According to DFT (r2SCAN), LiBaAl2Si2 (P-3m1, #164) has a volume of 21.3 Å³ per atom. At the DFT (r2SCAN) level, Ti2SiB2 (P63/mmc) shows a volume of 11.3 Å³ per atom. At the r2SCAN+D4 level, La2CCl2 (R-3m) shows a volume of 26.4 Å³ per atom. At the r2SCAN+rVV10 level, BaAg2CdSb2 (R-3m, #166) shows a volume of 27.6 Å³ per atom. Experiment gives K2PdCl4 (P4/mmm) a volume of 28.77 Å³/atom (diffraction). According to DFT (r2SCAN), potassium tetrachloropalladate(II) (P4/mmm, #123) has a volume of 29.2 Å³ per atom. According to DFT (r2SCAN), EuNbO2N (P4/mmm, #123) has a volume of 13.1 Å³ per atom. At the DFT (r2SCAN) level, CoPt2Se4 (C2/m, #12) shows a volume of 19.1 Å³ per atom. Experiment gives BiBO3 (P21/c) a volume of 13.07 Å³/atom (diffraction). According to r2SCAN+rVV10, bismuth orthoborate (C2, #5) has a volume of 12.8 Å³ per atom. As measured, Rb3As7 (P21/c) has a volume of 33.38 Å³/atom (diffraction). According to r2SCAN+rVV10, Rb3As7 (P1, #1) has a volume of 35.3 Å³ per atom. At the r2SCAN+rVV10 level, Co5Ru3P4 (Pm, #6) shows a volume of 11.3 Å³ per atom. According to r2SCAN+rVV10, BaFe2OSe2 (Pmmn, #59) has a volume of 22.2 Å³ per atom. At the DFT (r2SCAN) level, ordered K0.5Na0.5LaO2 (I-4m2, #119) shows a volume of 17.3 Å³ per atom. Measurements on NdTe2 (P4/nmm) find a volume of 29.30 Å³/atom (diffraction). According to DFT (PBE), neodymium ditelluride (I4/mmm, #139) has a volume of 31.2 Å³ per atom. At the r2SCAN+U level, Fe2AlO4 spinel shows a volume of 10.2 Å³ per atom. At the DFT (r2SCAN) level, Ba2AgRuO5 (P4/mmm, #123) shows a volume of 15.3 Å³ per atom. According to DFT (r2SCAN), FrMnF3 (P63/mmc) has a volume of 19.9 Å³ per atom. According to DFT (r2SCAN), Li9BN4 (P2/m, #10) has a volume of 9.6 Å³ per atom. According to DFT (r2SCAN), KLu(SO4)2 (C2, #5) has a volume of 13.8 Å³ per atom. At the DFT (r2SCAN) level, GdPt2Ge2 (P4/nmm, #129) shows a volume of 18.6 Å³ per atom. At the DFT (r2SCAN) level, Zr3Ru4SnTe2 (P3m1, #156) shows a volume of 19.2 Å³ per atom. When SiO2 (P6222) is measured, the volume is 13.23 Å³/atom (diffraction). According to DFT (r2SCAN), SiO2 (P6222) has a volume of 13.7 Å³ per atom. At the HSEsol level, La3SbSe3 (C2, #5) shows a volume of 27.2 Å³ per atom. According to DFT (r2SCAN), ordered PtSn0.5Si0.5 (P21/c, #14) has a volume of 17.5 Å³ per atom. At the DFT (PBE) level, Rb3Au2I5 (C2/m, #12) shows a volume of 71.0 Å³ per atom. According to DFT (r2SCAN), CoMnFeTaO6 (R3, #146) has a volume of 10.8 Å³ per atom. According to DFT (r2SCAN), ScRh3Tl2 (P-3m1, #164) has a volume of 17.1 Å³ per atom. According to HSE06+D3, LaBiS3 (Cmcm) has a volume of 24.2 Å³ per atom. At the DFT (PBE) level, LuMoB4 (P-62m) shows a volume of 10.6 Å³ per atom. According to DFT (r2SCAN), HfTa4C5 (C2/m) has a volume of 11.3 Å³ per atom. As measured, LiNbO2 (P63/mmc) has a volume of 9.66 Å³/atom (diffraction). According to r2SCAN+D4, LiNbO2 (P63/mmc) has a volume of 9.4 Å³ per atom. At the DFT (r2SCAN) level, AuNbS2 (P63/mmc, #194) shows a volume of 18.8 Å³ per atom. At the DFT (r2SCAN) level, LuAgSe2 (P-3m1) shows a volume of 23.2 Å³ per atom.